Calculated properties

[DFT (r2SCAN)] VCrMn [P4mm, tetragonal]: theoretical band gap = 0.00 eV
[hybrid DFT (HSE06)] GdHIF [R-3m, rhombohedral]: theoretical band gap = 4.37 eV
[DFT (r2SCAN)] LaCoAl [P21/c, monoclinic]: theoretical band gap = 0.00 eV
[hybrid DFT (HSE06)] KBa2AcO4 [P2/m, monoclinic]: theoretical band gap = 3.16 eV
[r²SCAN+rVV10] C6H22N4OS3Sn [P-1, triclinic]: theoretical band gap = 3.36 eV
[DFT (r2SCAN)] NbAuZn4 [P6/mmm, hexagonal]: theoretical band gap = 0.00 eV
[hybrid DFT (HSE06)] BiScBr6 [C2, monoclinic]: theoretical band gap = 4.15 eV
[hybrid DFT (HSE06)] CuSnAs2 [Pmn21, orthorhombic]: theoretical band gap = 0.00 eV
[DFT (r2SCAN)] MgNb2Pd9 [P4/mmm, tetragonal]: theoretical band gap = 0.00 eV
[DFT (r2SCAN)] Cd2P3I [C2/c, monoclinic]: theoretical band gap = 1.41 eV; vs lab value: band gap 1.74 eV (powder)
[hybrid DFT (HSE06)] C35H30BrFN4O4 [P1, triclinic]: theoretical band gap = 3.25 eV
[hybrid DFT (HSE06)] C23H22BrN3O3 [P1, triclinic]: theoretical band gap = 4.38 eV
[r²SCAN+rVV10] KBeSnCl5 [C2/c, monoclinic]: theoretical band gap = 3.17 eV
[hybrid DFT (HSE06)] BaAu2SnGe [P4/nmm]: theoretical band gap = 0.00 eV
[DFT (r2SCAN)] Sc4Ir2ZnGa [R-3m, rhombohedral]: theoretical band gap = 0.00 eV
[hybrid DFT (HSE06)] RaIn2O4 [P21/m, monoclinic]: theoretical band gap = 3.38 eV